Computed values

Within r2SCAN meta-GGA, TaSiAs in #129 is found to have a mean atomic volume of 16.1 Å^3/atom. In experiments on it, the volume is 16.03 Å³/atom (diffraction).
Within r2SCAN meta-GGA, alpha-niobium(IV) oxide(1 0 0) is found to have an electron work function of 3.89 eV.
ordered Mg0.8Hg0.2S(11-20) in #160 was studied in r2SCAN meta-GGA, where its ionization potential (IP) equals 6.02 eV.
NaMoO2 in R-3m was studied in r2SCAN+U, where its mean atomic volume equals 11.7 Å^3/atom.
Within HSE06 hybrid DFT, Ba2MgC6O6N6 in #148 is found to have a calculated band-gap energy of 5.75 eV.
Within GGA-PBEsol, LiCa2C6S2 in #160 is found to have a net spin moment of 0.00 μB per atom.
Within r2SCAN meta-GGA, high-pressure orthorhombic iron tetraphosphide is found to have a mean atomic volume of 14.1 Å^3/atom. Measurements on it find a volume of 14.13 Å³/atom (diffraction).
Within r2SCAN meta-GGA, Ac4IrCTeI in P3m1 is found to have a formation energy of -1.03 eV per atom.